Calculated properties

monoclinic AlLiS$_{4}$ (space group P2$_{1}$/c, #14), compare: mixture
functional: PBEsol
PBEsol equilibrium volume: 16.46 Å³/atom
PBEsol formation energy: -0.808 eV/atom

triclinic K$_{3}$Na$_{3}$NO$_{2}$Br$_{5}$ (space group P1, #1), compare: mixture
functional: PBEsol
PBEsol equilibrium volume: 26.16 Å³/atom
PBEsol formation energy: -1.439 eV/atom

hexagonal NiNdAs (space group P6$_{3}$/mmc, #194), compare: mixture
functional: PBEsol
remark: 4f levels left out
PBEsol equilibrium volume: 19.01 Å³/atom
PBEsol formation energy: -1.065 eV/atom

rhombohedral Pd$_{5}$Mg$_{3}$Li$_{5}$Ge$_{5}$ (space group R3m, #160), compare: mixture
functional: PBEsol
PBEsol equilibrium volume: 15.33 Å³/atom
PBEsol formation energy: -0.530 eV/atom

Heusler LuCu2In (space group Fm-3m), compare: mixture
functional: PBEsol
PBEsol equilibrium volume: 16.75 Å³/atom
PBEsol formation energy: -0.324 eV/atom
lab value: volume 17.24 Å³/atom (diffraction)

tetragonal PdHf$_{2}$H$_{2}$ (space group I4/mmm, #139), compare: mixture
functional: PBEsol
PBEsol equilibrium volume: 12.19 Å³/atom
PBEsol formation energy: -0.588 eV/atom

fluorite-type Al$_{2}$Cu, compare: mixture
functional: PBEsol
PBEsol equilibrium volume: 15.65 Å³/atom
PBEsol formation energy: -0.183 eV/atom
lab value: Al2Cu (I4/mcm): volume 14.96 Å³/atom (diffraction); Al2Cu (I4/mcm): formation enthalpy -9.75 kcal/mol (298 K)

tetragonal BaHF (space group P4/nmm, #129), compare: mixture
functional: PBEsol
PBEsol equilibrium volume: 16.89 Å³/atom
PBEsol formation energy: -2.172 eV/atom

tetragonal In$_{3}$Sr (space group I4/mcm, #140), compare: mixture
functional: PBEsol
PBEsol equilibrium volume: 27.10 Å³/atom
PBEsol formation energy: -0.344 eV/atom